DFT results

Task: estimate the PBEsol result for TiAu$_2$ (space group I4/mmm) (remark: without LO-TO splitting).
Answer: highest optical phonon frequency at Γ 228 1/cm

Task: estimate the LDA result for sodium manganese dioxide (NaMnO$_2$) (space group P-1) (-2.4% biaxial strain in the (001) plane).
Answer: largest atomic spin magnetic moment 3.691 μB
In experiments on unstrained NaMnO2 (P-1), the ordered moment is 2.92 μB (for Mn, neutron powder diffraction).